Calculations on a sheet of Ti3ZrSe7Te with MACE-MPA-0 (machine-learned potential) yield a formation energy per atom of -1.11 eV/atom. With vdW-DF-cx, we obtain for Mo2WSn6 [C222] (remark: doubtful: it includes the strain energy of another functional's geometry) a formation energy per atom of 0.30 eV/atom. With SevenNet-l3i5 (machine-learned potential), we obtain for CdZn2O3 [Cm] a formation energy per atom of -1.26 eV/atom. With optB86b-vdW, we obtain for TlInS2 [I222] a formation energy per atom of -0.44 eV/atom. Calculations on monoclinic NaOH [P2_1/m] with AM05 (remark: doubtful) yield a formation energy per atom of -1.36 eV/atom. In experiments on NaOH (Cmcm), the formation enthalpy is -425.8 kJ/mol (powder, 298.15 K, solution calorimetry in water). With BLYP, we obtain for In2GaB3N3P3 [P31m] (remark: doubtful: it includes the strain energy of another functional's geometry) a formation energy per atom of -0.17 eV/atom. With GGA-PBEsol, we obtain for WGeSi [Amm2] a formation energy per atom of -0.21 eV/atom. Calculations on Cs2Au2I5Cl [I4mm] with GGA-PBE yield a formation energy per atom of -0.89 eV/atom. Calculations on ScGa2AlO6 [R3] with GGA-PBEsol yield a formation energy per atom of -2.64 eV/atom. With PET-OMAD-S (machine-learned potential), we obtain for Na2Ag4S3 [C2/m] a formation energy per atom of -0.42 eV/atom. Calculations on LiPd2Sn [Fm-3m] with r²SCAN+rVV10 (remark: doubtful: it includes the strain energy of another functional's geometry) yield a formation energy per atom of -0.65 eV/atom. Calculations on an atomically thin sheet of SnSSe [P3m1] (1-layer-thick film) with PBE+D3(BJ) yield a formation energy per atom of -0.35 eV/atom. Calculations on an atomically thin sheet of GeBi2Te4 [R-3m] (1-layer-thick film) with MACE-MPA-0 (machine-learned potential) (remark: doubtful: it includes the strain energy of another functional's geometry) yield a formation energy per atom of -0.21 eV/atom. With GGA-PBE, we obtain for an atomically thin sheet of Ge6As5P a formation energy per atom of -0.04 eV/atom. With r²SCAN, we obtain for Fe2CoNi2 [Cm] (remark: doubtful: it includes the strain energy of another functional's geometry) a formation energy per atom of -0.03 eV/atom. With SCAN, we obtain for V3Sb2 [R-3m] (remark: doubtful: it includes the strain energy of another functional's geometry) a formation energy per atom of -0.22 eV/atom. Calculations on AgAuPdSn [Pmn21] with PET-OMat-S (machine-learned potential) yield a formation energy per atom of -0.22 eV/atom. Calculations on TiN with vdW-DF-C09 (remark: doubtful: it includes the strain energy of another functional's geometry) yield a formation energy per atom of -2.26 eV/atom. Measurements on TiN (Fm-3m) find a formation enthalpy of -338 kJ/mol (rock-salt (B1), 293 K). With GGA-PBEsol, we obtain for LaIn3 [Pm-3m] (remark: doubtful: it includes the strain energy of another functional's geometry) a formation energy per atom of -0.52 eV/atom. Measurements on LaIn3 (Pm-3m) find a formation enthalpy of -209 kJ/mol (AuCu3 type, 298 K, calorimetry). With PET-OMat-S (machine-learned potential), we obtain for MnVBi2 [P-3m1] a formation energy per atom of 0.29 eV/atom. Calculations on an atomically thin sheet of Sn2Pt2S3Se5 with GGA-PBE yield a formation energy per atom of -0.40 eV/atom. Calculations on CdMg2ZnSe2Te2 [Cmm2] with PET-OMAD-S+D3(BJ) (machine-learned potential) yield a formation energy per atom of -0.66 eV/atom. With GGA-PBEsol, we obtain for TiVO4 [Cmmm] a formation energy per atom of -2.76 eV/atom. With GGA-PBEsol, we obtain for GaAl4As4Sb [R3m] a formation energy per atom of -0.35 eV/atom.